{"compound": "tetragonal molybdenum digermanide", "system": "shear strain of +4.5% between the [001] and [100] directions", "method": "LDA+SOC", "electronic DOS in a window of about ±0.2 eV centered on the Fermi energy [states/eV per atom]": 0.257, "⟨vF⟩ [10⁵ m/s]": 3.920}
{"compound": "ZrTiAg2In2", "space_group": "P-4m2", "method": "RPA@r²SCAN", "enthalpy of mixing ΔH_mix from the F-43m end members ZrAgIn and TiAgIn [meV per atom]": 11.21}
{"compound": "samarium oxysulfide", "space_group": "P-3m1", "observed": "volume = 17.56 Å³/atom (diffraction)", "method": "r2SCAN meta-GGA", "mean atomic volume [Å^3/atom]": 17.7}
{"compound": "BaSr2MgAg2 intermetallic", "space_group": "I4mm", "method": "DFT (PBEsol)", "E_f [eV/atom]": -0.16}
{"compound": "KNaCdSnS4", "space_group": "I-4", "method": "SCAN+rVV10", "mean atomic volume [Å^3/atom]": 25.9}
{"compound": "ScGa4AlP6", "space_group": "P3m1", "method": "PET-OMAD-S (machine-learned potential)", "E_f [eV/atom]": -0.50}
{"compound": "Zr2InGa", "space_group": "P4/mmm", "method": "HISS", "electronic DOS in a window of about ±0.2 eV centered on the Fermi energy [states/eV per atom]": 0.422, "⟨vF⟩ [10⁵ m/s]": 6.188, "polycrystalline shear modulus in the Voigt-Reuss-Hill approximation [GPa]": 63.79, "aggregate Young's modulus Y (VRH) [GPa]": 160.7, "second-order elastic constant C11 [GPa]": 198.6, "second-order elastic constant C12 [GPa]": 68.93}
{"compound": "LiBaSrCuO4", "space_group": "Pmmm", "method": "r2SCAN meta-GGA", "mean atomic volume [Å^3/atom]": 14.2}
{"compound": "V2In intermetallic", "space_group": "I4/mmm", "method": "r²SCAN+rVV10", "mean atomic volume [Å^3/atom]": 15.7}
{"compound": "AgCuAl2 intermetallic", "space_group": "Pmmm", "method": "WC", "electronic DOS in a window of about ±0.2 eV centered on the Fermi energy [states/eV per atom]": 0.334, "⟨vF⟩ [10⁵ m/s]": 9.404}
{"compound": "CuAu-ordered copper indium sulfide", "observed": "CuInS2 (chalcopyrite, I-42d): thermal conductivity = 0.037 W/(cm K)", "method": "DFT (PBEsol)", "lowest optical phonon frequency at Γ (imaginary shown as negative) [cm-1]": 65.32, "mean κ_lat (T = 300 K) [W m-1 K-1]": 12.84, "lattice thermal conductivity κ⊥ (normal to c) at 300 K [W m-1 K-1]": 14.03, "c-axis component of the lattice thermal conductivity tensor at 300 K [W m-1 K-1]": 10.47, "average lattice thermal conductivity of the isotopically pure crystal at 300 K [W m-1 K-1]": 12.94}
{"compound": "TiReS3Se", "space_group": "P3m1", "method": "DFT-LDA", "net spin moment [Bohr magnetons per atom]": 0.00}
{"compound": "barium copper gold oxide (Ba2CuAuO4)", "space_group": "P4/mmm", "system": "(100) in-plane biaxial strain of -1%", "method": "SevenNet-0 (machine-learned potential)", "mean atomic volume [Å^3/atom]": 17.7}
{"compound": "Zn4Se2STe", "space_group": "Pm", "method": "DFT (PBEsol)", "calculated electronic band gap [eV]": 0.68}
{"compound": "SrSbH", "space_group": "P21/m", "method": "HSE06 hybrid DFT", "calculated electronic band gap [eV]": 0.62}
{"compound": "fergusonite yttrium tantalate", "space_group": "C2/c", "observed": "optical gap = 5.0 eV (single crystal, absorption edge from Tauc plots of polarized transmittance)", "method": "DD-RSH-CAM", "calculated electronic band gap [eV]": 6.76}
{"compound": "yttrium scandium indium nitride (YSc2InN4)", "space_group": "I-4m2", "system": "(001) in-plane biaxial strain of -2.4%", "method": "HSE06 hybrid DFT", "calculated lowest direct band-gap energy E_dir [eV]": 1.814}
{"compound": "NiGeO3", "space_group": "R3c", "method": "DFT (PBEsol)", "remark": "not the ground state", "bulk modulus B [GPa]": 215}
{"compound": "Sr2ZnO2Br2", "space_group": "C2/m", "method": "DFT (PBEsol)", "lowest optical phonon frequency at Γ (imaginary shown as negative) [cm-1]": 60.47, "average ε∞": 3.885, "static refractive index n(0) averaged over directions": 1.971}
{"compound": "In3GaP3Sb", "space_group": "Pmm2", "method": "r2SCAN meta-GGA", "remark": "doubtful: the gap is so narrow that the bands may be inverted", "mh* (harmonic average over directions) [m_0]": 0.345}
{"compound": "ZnLaCoAl2 intermetallic", "space_group": "P4/mmm", "method": "HSE06 hybrid DFT", "electronic DOS in a window of about ±0.2 eV centered on the Fermi energy [states/eV per atom]": 0.249}
{"compound": "tin silicide (SnSi3)", "space_group": "Pmmn", "method": "r2SCAN meta-GGA", "calculated electronic band gap [eV]": 0.49}
{"compound": "magnesium silver tin sulfide (MgAg2SnS4)", "space_group": "P-42m", "method": "r2SCAN meta-GGA", "lowest optical phonon frequency at Γ (imaginary shown as negative) [cm-1]": 30.18}
{"compound": "Sb4Se3", "space_group": "R-3m", "system": "at 2 GPa", "method": "rVV10", "lowest optical phonon frequency at Γ (imaginary shown as negative) [cm-1]": 36.18}
{"compound": "magnesium oxide", "space_group": "P6_3mc", "method": "PET-OMat-S (machine-learned potential)", "lowest optical phonon frequency at Γ (imaginary shown as negative) [cm-1]": 50.54}
{"compound": "yttrium indium hydride (YInH6)", "space_group": "R-3m", "method": "PET-MAD-S 1.6 (machine-learned potential)", "bulk modulus B [GPa]": 56}
{"compound": "V2MnIr3", "space_group": "P4/mmm", "method": "AM05", "net spin moment [Bohr magnetons per atom]": 0.46}
{"compound": "Ru2InSn intermetallic", "space_group": "P4/mmm", "method": "HSE06 hybrid DFT", "remark": "doubtful", "⟨vF⟩ [10⁵ m/s]": 9.275}
{"compound": "Pd3Pt5 intermetallic", "space_group": "Amm2", "method": "r²SCAN-L", "electronic DOS in a window of about ±0.4 eV centered on the Fermi energy [states/eV per atom]": 1.746}
{"compound": "hafnium zinc nitride (Hf2ZnN)", "space_group": "R-3m", "system": "(0001) in-plane biaxial strain of -1.2%", "method": "HSE06 hybrid DFT", "calculated electronic band gap [eV]": 0.00}
{"compound": "radium cadmium antimonide (RaCd2Sb2)", "space_group": "P-3m1", "system": "in the RaCd2As2 lattice", "method": "HSE06 hybrid DFT", "remark": "without LO-TO splitting", "highest optical phonon frequency at Γ [cm-1]": 175}
{"compound": "scandium indium nitride (ScIn4N5)", "space_group": "I-4m2", "method": "r2SCAN meta-GGA", "E_f [eV/atom]": -0.44}